Computed values

| compound | space group | theory | average volume per atom [Å3/atom] | lab value |
|---|---|---|---|---|
| LiSrAs | No. 62 | r²SCAN | 23.2 | volume = 23.13 Å³/atom (295 K, diffraction) |
| NiSc7Cr8Te8O48 | P-1 | r²SCAN+U | 11.1 | - |
| pyrite-type SnN2 | - | r²SCAN | 11.0 | - |
| In2Ti2O7 | Fd-3m | r²SCAN | 11.2 | - |
| NaBa3O | No. 38 | r²SCAN | 47.2 | - |
| Li2C2 | Immm | HSE | 11.6 | volume = 11.99 Å³/atom (diffraction) |
| NbNi4Rh | F-43m | r²SCAN | 12.0 | - |
| potassium metatitanate | No. 63 | r²SCAN+rVV10 | 15.6 | - |
| smithsonite (ZnCO3) | R-3c | HSEsol | 9.1 | volume = 9.39 Å³/atom (diffraction) |
| Hf12Sn3OsO32 | No. 5 | r²SCAN | 12.1 | - |
| AgCdGaSe3 | No. 8 | r²SCAN+rVV10 | 25.8 | - |
| Ti6CN | No. 163 | r²SCAN | 14.1 | - |
| NbWS4 | No. 6 | r²SCAN+D4 | 18.8 | - |
| Ca7CdTi16O40 | No. 42 | r²SCANh | 12.7 | - |
| RbPt2S3 | R-3m | r²SCAN | 24.5 | - |
| Nb2W3Mo2 | No. 139 | r²SCAN | 16.4 | - |
| Bi3SbSe6 | No. 11 | r²SCAN+rVV10 | 29.3 | - |
| CoNi7Ge8 | P-1 | r²SCAN | 13.2 | - |
| AgCuZnSiTe4 | No. 82 | HSE06+D3 | 26.9 | - |
| MgHf3N4 | No. 221 | r²SCAN | 11.3 | - |
| ThSc2 | Cmcm | r²SCAN | 27.5 | - |
| MgCoSi2 | No. 63 | r²SCAN | 14.6 | - |
| Zr2CrFe3 | No. 38 | r²SCAN | 15.3 | - |
| Cu2ZnSnSeS3 | No. 8 | r²SCAN | 20.6 | - |